First-principles data

At the the RPA on the bulk modulus (on r2SCAN's orbitals) level, Th3AuAsSe in Imm2, no. 44 shows a RPA bulk modulus of 106 GPa. According to r2SCAN+rVV10, Mg2Ga2PN5 in Cm, no. 8 has a heat of formation of -0.97 eV per atom. At the r²SCAN level, Ti2RuSi in I4/mcm, no. 140 shows a heat of formation of -0.57 eV per atom. According to r²SCAN, K2Na3B3 in Cmce has a crystallographic density D_x of 1.13 g cm⁻³, a signed distance to the hull of all other phases (positive above) of 65 meV atom⁻¹, a cohesive energy (E_coh) of 2.93 eV per atom and a density of states at the Fermi energy of 0.37 per eV per atom. At the r2SCAN+DMFT at 600 K level, Li4AgO3 in Pmmm (double counting: following, bands: r2scan, kelvin: 600) shows a proportion of states on the magnetic ions at that gap's poorer edge of 35 %. According to r2SCAN+rVV10, Ag3Sn5Bi2 in Pm has a heat of formation of 0.03 eV per atom. According to r2SCAN+rVV10, TiRuS3 in P-1, no. 2 has a crystallographic density D_x of 4.85 g cm⁻³ and a cohesive energy (E_coh) of 5.31 eV per atom. Experimentally, PdTe (P63/mmc) has an electron–phonon coupling constant of 0.7 (polycrystal, by McMillan's formula, McMillan formula from Tc and a Debye temperature of 200 K). At the linear response in r2SCAN level, hexagonal PdTe shows an electron-phonon coupling constant λ (r2SCAN) of 0.80. According to r²SCAN, In3N in P63/m, no. 176 has an atomic volume of 22.8 Å^3/atom. According to r²SCAN, TiSiH in Cmcm has a crystallographic density D_x of 4.12 g cm⁻³, a cohesive energy (E_coh) of 4.25 eV per atom and a density of states at the Fermi energy of 0.455 per eV per atom. At the r2SCAN+rVV10 level, AgCdGaTe3 in Cm, no. 8 shows an atomic volume of 31.7 Å^3/atom. At the r2SCAN+rVV10 level, W2Au3P5 in Pmn21, no. 31 shows an atomic volume of 16.0 Å^3/atom. Experimentally, VF3 (R-3c) has a density of 3360 kg/m³ (rhombohedral). According to r2SCAN+U+rVV10, VF3 in R-3c, no. 167 has a crystallographic density D_x of 3.76 g cm⁻³. According to r²SCAN, MgGeO2 in Pca21, no. 29 (spin-unpolarized) has an atomic volume of 14.8 Å^3/atom. According to HSE06, Ba4Sr2Sn3Tc3O18 in P-1, no. 2 has a total magnetic moment per atom of 0.00 μB/atom. According to r²SCAN, NiNb2N4 in C2/m has a largest local moment of 1.05 μB, a μ_0M_s of 0.00 T, a magnitude of the spin polarization at the Fermi level of 0.00 % and an energetic preference for ferromagnetism over the lowest-lying alternative ordering of -9 meV per magnetic atom. At the PBEsol level, K2Cd2OTe2 in I4/mmm shows a crystallographic density D_x of 5.17 g cm⁻³ and a signed distance to the hull of all other phases (positive above) of 67 meV atom⁻¹. According to a learned potential, on a structure that the potential relaxed and DFT didn't, Zr2FeAl in Cmcm has a volume after relaxation with a machine-learning interatomic potential instead of DFT of 17.87 Å^3/atom, a formation energy from a machine-learning potential on its own relaxed structure without DFT relaxation of -0.132 eV per atom and a machine-learned force field energy above the hull of competing phases (MLFF-optimised geometry, not optimised by DFT) of 235 meV atom⁻¹. At the r²SCAN level, ZrVGe2 in P4/nmm, no. 129 (remark: the magnetic order is undecided) shows a largest local moment of 0.66 μB, a μ_0M_s of 0.00 T, a magnitude of the spin polarization at the Fermi level of 0.00 % and an energetic preference for ferromagnetism over the lowest-lying alternative ordering of -4 meV per magnetic atom. According to PBEsol, AcCoNi4 in P-6m2, no. 187 has a total magnetic moment per atom of 0.45 μB/atom. At the r²SCAN level, K2RuNb3O11 in P1 shows a bulk modulus B of 155 GPa. According to r2SCAN+rVV10, PbMgCd4O2(OH)6F4 in Pm, no. 6 has a heat of formation of -1.67 eV per atom. At the r²SCAN level, Cu2ZnI4 in I-42m, no. 121 shows an atomic volume of 31.4 Å^3/atom. According to r2SCAN+rVV10, Ge2TeS6 in P2, no. 3 has an atomic volume of 25.6 Å^3/atom.